Simulation summary

With revPBE, we obtain for 4H-Ag (P6_3/mmc) (P63/mmc symmetry prior to optimization) (remark: doubtful) a mean Fermi velocity of 13.56 10⁵ m/s.

Calculations on In2AsN (P-4m2) (-1% equibiaxial strain in (001)) with vdW-DF yield a mean Fermi velocity of 2.895 10⁵ m/s, an energy relative to the unstrained cell of 1.301 meV/atom and a mean in-plane stress, positive in tension of -0.790 GPa.

Calculations on MnTe (P6_3/mmc) (-0.5% equibiaxial strain in (0001)) with PBEsol yield a mean Fermi velocity of 3.157 10⁵ m/s, a largest spin moment on one atom of 3.557 μB, an energy relative to the unstrained cell of 0.431 meV/atom and a mean in-plane stress, positive in tension of -0.357 GPa. Experiment gives MnTe (P63/mmc) an ordered moment of 4.62 μB (for Mn, at 2 K, by neutron diffraction, on a single crystal).

With PBE, we obtain for IrPt2 (Immm) (+2% biaxial strain in the (001) plane) a mean Fermi velocity of 3.450 10⁵ m/s, an energy relative to the unstrained cell of 15.75 meV/atom and a mean in-plane stress, positive in tension of 8.548 GPa.